## orthorhombic La$_{2}$PtAu (space group Amm2)
DFT (r2SCAN) results
lattice constant a: 4.626 Å
lattice constant b: 4.005 Å
lattice constant c: 11.43 Å
density: 10.51 g/cm³
mean distance to the nearest neighbour: 3.086 Å

## cubic NiAlGe (space group F$\bar{4}$3m)
DFT (r2SCAN) results
lattice constant a: 5.590 Å
density: 6.019 g/cm³
mean distance to the nearest neighbour: 2.421 Å
shortest distance from Al to its first shell of neighbours: 2.421 Å
longest distance from Al to its first shell of neighbours: 2.421 Å

## Sr2TeBr2 (space group R-3m)
HSE06+D3 results
lattice constant a: 4.648 Å
lattice constant c: 30.22 Å
density: 4.077 g/cm³
mean distance to the nearest neighbour: 3.120 Å
shortest distance from Te to its first shell of neighbours: 3.326 Å
longest distance from Te to its first shell of neighbours: 3.326 Å

## monoclinic CsSnF$_{2}$Br (space group Cm), -1.5% axial strain in the [010] direction
DFT (PBEsol) results
lattice constant a: 7.035 Å
lattice constant b: 7.025 Å
lattice constant c: 6.047 Å
density: 4.170 g/cm³
mean distance to the nearest neighbour: 2.411 Å
shortest distance from Sn to its first shell of neighbours: 2.062 Å

## cubic LiCu$_{3}$TiTe$_{4}$ (space group P$\bar{4}$3m)
DFT (r2SCAN) results
lattice constant a: 6.087 Å
density: 5.565 g/cm³
mean distance to the nearest neighbour: 2.614 Å
shortest distance from Cu to its first shell of neighbours: 2.623 Å
longest distance from Cu to its first shell of neighbours: 2.623 Å
experimental value: a = 5.983 Å (single crystal, 293 K, single-crystal X-ray diffraction)

## tetragonal Ga$_{2}$Se$_{2}$Te (space group I4$_{1}$md), +0.5% axial strain in the [001] direction
DFT (r2SCAN) results
lattice constant a: 7.336 Å
lattice constant c: 10.88 Å
density: 4.821 g/cm³
mean distance to the nearest neighbour: 2.456 Å
shortest distance from Se to its first shell of neighbours: 2.427 Å
longest distance from Se to its first shell of neighbours: 2.475 Å
experimental value: unstrained Ga2Se2Te (I41md): a = 7.261, c = 10.72 Å (diffraction)

## orthorhombic CsRb$_{3}$Ni$_{2}$O$_{4}$ (space group Amm2)
DFT (r2SCAN) results
lattice constant a: 5.969 Å
lattice constant b: 5.980 Å
lattice constant c: 13.22 Å
density: 4.016 g/cm³
mean distance to the nearest neighbour: 2.178 Å

## rhombohedral C$_{3}$H$_{12}$GaN (space group R3m)
HSE06+D3 results
lattice constant a: 9.087 Å
lattice constant c: 6.628 Å
density: 1.386 g/cm³
mean distance to the nearest neighbour: 1.225 Å
experimental value: a = 9.297, c = 6.665 Å (150 K, diffraction)